DFT results

AlRuCl6 (R-3m), +2% strain along [0001], no Poisson relaxation by sX-LDA (remark: not the ground state) => net magnetic moment μ 0.0 μB/atom
ε-Fe, (11-20) plane strained biaxially by +1.5%, remaining dimensions unchanged by HSE06 => density of electronic states g(E) within roughly 0.2 eV on either side of the Fermi level 0.831 states/eV per atom, mean Fermi speed 5.212 10⁵ m/s, strain energy E_s 10.24 meV per atom, mean biaxial stress (tension positive) 11.51 GPa
VSiO2 (R-3m) by LDA+U => density of electronic states g(E) within roughly 0.2 eV on either side of the Fermi level 0.609 states/eV per atom, mean Fermi speed 3.862 10⁵ m/s
dolomite CaMgC2O6 (R-3), +1.5% uniaxial strain along [0001] by PBEsol (remark: without LO-TO splitting) => maximum zone-center phonon frequency (no LO-TO splitting) 1439 cm-1; vs measured: unstrained CaMgC2O6 (R-3): highest zone-centre phonon 1441 cm⁻¹ (295 K, Raman)
AlPtRuMg (F-43m) by HSE06 => density of electronic states g(E) within roughly 0.2 eV on either side of the Fermi level 0.236 states/eV per atom, mean Fermi speed 10.31 10⁵ m/s
B2NP (P-4m2), pressurized to 2 GPa by PBEsol => lowest zone-centre optic mode frequency (negative when imaginary) 400.6 cm-1
CuCdCsSe2 (Cmme) by PBEsol => electron band mass 0.25 m₀
Al2Ag2MgBa (P-3m1) by LDA => computed bandgap energy 0.0 eV
Co4Y2SiGeAs2 (Amm2) by PBEsol => density of electronic states g(E) within roughly 0.4 eV on either side of the Fermi level 0.663 states/eV per atom, degree of spin polarisation around E_F 15.34 %, G_VRH 73.24 GPa, Hill-averaged Young's modulus 187.1 GPa, ω_max(Γ) of the simulation cell 392.6 cm-1, maximum site-projected spin moment 0.519 Bohr magnetons
RbCrTe2 (R3m) by optB86b-vdW+U => maximum site-projected spin moment 3.570 Bohr magnetons
CBrN (Pmmn), pressurized to 6 GPa by HSE06+D3 => lowest zone-centre optic mode frequency (negative when imaginary) 83.54 cm-1
Li2PdF3Cl (Amm2) by r2SCAN+D3(BJ)-ATM (remark: doubtful) => hole conductivity effective mass (directional harmonic mean) 1.015 m₀
Al5NiSc3 (P-62m), cell parameters taken from La3NiAl5 by r2SCAN => electron-phonon resistivity at 300 K 50 uOhm cm
BiAsS3 (Pmn21) by r2SCAN+D3(BJ) => atomic volume 24 Å^3/atom
LiCN (Pmmn) by vdW-DF-cx => atomic volume 12 Å^3/atom; vs measured: LiCN (Pnma): volume 17.69 Å³/atom (diffraction)
Ta2MgO6 (C2/m) by r2SCAN => lowest zone-centre optic mode frequency (negative when imaginary) -105.3 cm-1, ε_∞ (isotropic average) 3.855, directionally averaged long-wavelength refractive index 1.963; vs measured: Ta2MgO6 (P42/mnm): refractive index 2.18 (along c, direct focusing in a polarizing microscope)
TaLi7O6 (R3), +2.4% [0001] uniaxial strain by OFR2 => computed bandgap energy 4.5 eV
Sr4AgLi3As4 (I-42m) by PBEsol (remark: doubtful) => electron band mass 0.25 m₀
BaPtZn2Si (I4mm) by PBEsol (remark: without LO-TO splitting) => maximum zone-center phonon frequency (no LO-TO splitting) 309 cm-1
ZrTiWSi6 (P2) by SCAN => computed bandgap energy 0.0 eV
VTaNb2C4 (R-3m) by r2SCAN => density 9.071 g/cm^3, average nearest-neighbor distance 2.186 Å, length of lattice vector a 3.120 Å, unit-cell parameter c 30.34 Å, average Nb-site bond length (6 nearest neighbors) 2.226 Å
ZrCu2S3 (C2/m) by PET-OMAD-S (machine-learned potential) => lowest zone-centre optic mode frequency (negative when imaginary) 18.88 cm-1
TiS (I41md) by r2SCAN => atomic volume 15 Å^3/atom; vs measured: TiS (R-3m): volume 14.86 Å³/atom (diffraction)
chalcostibite CuSbS2, biaxial ε_∥ = -2.4%, (001) plane by PET-OMat-S+D3(BJ) (machine-learned potential) => strain energy E_s 7.162 meV per atom, mean biaxial stress (tension positive) -2.424 GPa
MnSnF6 (Fm-3m) by TPSS (remark: not the ground state) => maximum site-projected spin moment 4.591 Bohr magnetons
NiNb2 (I4/mcm) by SevenNet-0 (machine-learned potential) => lowest zone-centre optic mode frequency (negative when imaginary) 85.72 cm-1
PtMo3Nb3Ta (Pmmm) by HSE06 => formation enthalpy -0.3 eV atom⁻¹
Sb4O7 (P-1) by r2SCAN+D3(BJ)-ATM => computed bandgap energy 3.0 eV
GaSc3O (Pm-3m) by LDA => density of electronic states g(E) within roughly 0.2 eV on either side of the Fermi level 0.541 states/eV per atom
HfWAu8 (Cmmm) by HSE03 => atomic volume 18 Å^3/atom
Bi4CdZnSr4 (Cm), biaxial ε_∥ = +1.2%, (001) plane by PBEsol => atomic volume 34 Å^3/atom
ZnAgAu2 (P4/mmm), pressurized to 12 GPa by PBEsol (remark: without LO-TO splitting) => maximum zone-center phonon frequency (no LO-TO splitting) 210 cm-1